## trigonal Sc₃I₇Br (No. 156)
HSE06 hybrid DFT results
computed bandgap Eg for a single spin orientation: 2.98 eV

## triclinic C₇H₅AlCl₂O₂ (No. 2)
r²SCAN+rVV10 results
conduction-band effective mass at 11° from the normal to the (001) plane: 3.4 m_e
conduction-band effective mass at 7° to the b direction: 9.0 m_e
electron mass 10° off the a-axis: 26 m_e

## In2CrTeO8 (Cmmm)
r2SCAN meta-GGA results
computed band gap Eg: 0.69 eV

## Li2LaPuSe4 (P2/m)
r²SCAN+rVV10 results
average QTAIM atomic volume of Li: 4.2 Å^3
average QTAIM atomic volume of La: 21.4 Å^3
average QTAIM atomic volume of Pu: 21.4 Å^3
average QTAIM atomic volume of Se: 36.8 Å^3

## monoclinic Nb₂V₄Co₃C₃ (No. 15)
r2SCAN meta-GGA results
heat of formation: -0.39 eV per atom

## trigonal W₃MoSe₂S₆ (No. 156)
r²SCAN+rVV10 results
S 3p orbital occupancy per atom: 4.3
barycentre of the filled part of the S 3p band referenced to the valence band edge Ev: -4.21 eV

## rhombohedral CaLa₆OsI₁₂ (No. 148)
r²SCAN+rVV10 results
heat of formation: -1.58 eV per atom

## C6H6Cl2FeN2S2 (C2/c)
r²SCAN+rVV10 results
volume: 12.3 Å^3/atom
experiment: volume = 12.97 Å³/atom (diffraction)